1. hexagonal Mn₃N (space group P6₃22): WC calculated VBM–CBM gap 0.0 eV
2. monoclinic In₂Sc₃AlN₆ (space group Pm): LAK conduction-band effective mass 0.56 m_e
3. C18H12N2O2 (space group C2), at 6 GPa: r2SCAN+D3(BJ) (remark: doubtful: two programs disagree under rVV10) unit-cell parameter b 7.831 Å
4. tetragonal Hf₂CuAs₄ (space group P-4m2): DFT-PBEsol cell volume per atom 18 Å³ per atom
5. hexagonal ZrFe₆Ge₄Si₂ (space group P6/mmm): HSE12s calculated VBM–CBM gap 0.0 eV
6. tetragonal MgPbP₂ (space group I-42d), +2.4% [001] uniaxial strain: DFT-HSE06 lattice constant a 5.901 Å, lattice parameter c 12.12 Å, density 4.620 g/cm3, nearest-neighbor distance averaged over all atoms 2.564 Å, shortest Pb–neighbor distance in the first coordination shell 2.607 Å, longest Pb bond length in the first coordination shell 2.607 Å
7. orthorhombic CsYHgSe₃ (space group Cmcm): DFT-HSE06 calculated minimum direct band gap 2.372 eV; vs observed: band gap = 2.54 eV (orthorhombic, single crystal, (001) face, measured on (001) crystal face)
8. cubic Cu₆SnO₈ (space group Fm-3m): DFT-r2SCAN formation energy per atom -0.9 eV/atom
9. orthorhombic Mn₂N (space group Pnnm), (001) biaxial strain, ε = +1%: DFT-HSE06 largest atomic spin magnetic moment 3.328 μB; vs observed: unstrained Mn2N (orthorhombic, Pbcn): ordered moment = 1.6 μB (for Mn, 120 K)
10. tetragonal Ta₈Si (space group I4/mmm): MACE-MPA-0 (machine-learned potential) formation energy per atom -0.1 eV/atom
11. monoclinic C₇H₈N₄Te (space group P2₁), (010) biaxial strain, ε = -2%: rVV10 (remark: doubtful) conduction-band effective mass 4.07 m_e
12. triclinic C₃₄H₅₄S₂ (space group P-1): HSE06+D3 cell volume per atom 8 Å³ per atom; vs observed: volume = 8.61 Å³/atom (200 K, diffraction)
13. tetragonal Co₅Al₄ (space group I4/mmm), (001) biaxial strain, ε = -3%: DFT-PBEsol lattice constant a 7.363 Å, lattice parameter c 3.806 Å, density 6.479 g/cm3, nearest-neighbor distance averaged over all atoms 2.323 Å, shortest Al–neighbor distance in the first coordination shell 2.255 Å, longest Al bond length in the first coordination shell 2.487 Å
14. cubic Rh (space group Fm-3m), +1.2% [111] uniaxial strain: PBEsol+DMFT largest long-lived d-shell local moment in the paramagnetic state 0.130 μB, maximum equal-time d-shell moment 1.327 μB, mass enhancement factor 1.228
15. tetragonal ordered La₂Zn₀.₅Cd₀.₅As₄ (space group I-42m), +1% [100] uniaxial strain: DFT-PBEsol density of states N(E) averaged over approximately E_F ± 0.4 eV 0.278 states/eV per atom, strain energy 0.942 meV atom⁻¹, uniaxial stress σ (positive in tension) 1.261 GPa
16. rhombohedral La₂YNi₉ (space group R-3m): DFT-PBEsol formation energy per atom -0.3 eV/atom
17. rhombohedral Tl₃AsSe₃ (space group R3m), +2.25% [1-100] uniaxial strain: rev-vdW-DF2 calculated VBM–CBM gap 0.6 eV; vs observed: unstrained Tl3AsSe3 (R3m): band gap = 1.3 eV
18. tetragonal NbIrCoAl (space group P4₂/mmc): PET-OMat-S (machine-learned potential) (remark: without LO-TO splitting) maximum zone-center phonon frequency (no LO-TO splitting) 329 cm-1
19. monoclinic Cs₂Li₄Ac₂BiSb₃ (space group Cm): DFT-PBEsol hole effective mass (harmonic mean over directions) 0.254 m_e
20. rhombohedral GaBPAs (space group R3m): optB88-vdW B_0 90 GPa
21. TaPd7 (space group I4/mmm): rSCAN density of states N(E) averaged over approximately E_F ± 0.2 eV 0.399 states/eV per atom
22. orthorhombic ordered Sn₀.₅Ge₀.₅ (space group Amm2), -1% [100] uniaxial strain: PBEsol+SOC density of states N(E) averaged over approximately E_F ± 0.2 eV 0.397 states/eV per atom
23. tetragonal PtS (space group P4₂/m), (100) biaxial strain, ε = -1%: PET-OMAD-S (machine-learned potential) cell volume per atom 17 Å³ per atom; vs observed: unstrained PtS (P42/mmc): volume = 18.36 Å³/atom (diffraction)
24. orthorhombic SO₂ (space group Aea2), +2% strain along [010], no Poisson relaxation: evGW0@r2SCAN calculated minimum direct band gap 8.250 eV
25. HgSnS2 (space group Amm2): TASK density of states N(E) averaged over approximately E_F ± 0.2 eV 0.329 states/eV per atom, average v_F 7.723 10⁵ m/s
26. orthorhombic TiIrSi (space group Pnma), pressure: 5 GPa: DFT-PBEsol cell volume per atom 14 Å³ per atom
27. tetragonal CsAgF₄ (space group P4/mmm): SCAN formation energy per atom -1.9 eV/atom
28. Ca2NbIrO6 (space group Fm-3m): DFT-HSE06 formation energy per atom -2.4 eV/atom
29. half-Heusler ZrPdPb: QSGW calculated minimum direct band gap 1.431 eV
30. Co5NiSe8 (space group F-43m): MACE-MPA-0 (machine-learned potential) B_0 98 GPa
31. rhombohedral ordered ZnGa₁.₅Al₀.₅O₄ (space group R-3m): DFT (LDA) hole effective mass (harmonic mean over directions) 2.021 m_e
32. rhombohedral CuFe₂IO₆ (space group R3), lattice fixed to that of CuNi₂IO₆: DFT-r2SCAN largest atomic spin magnetic moment 3.909 μB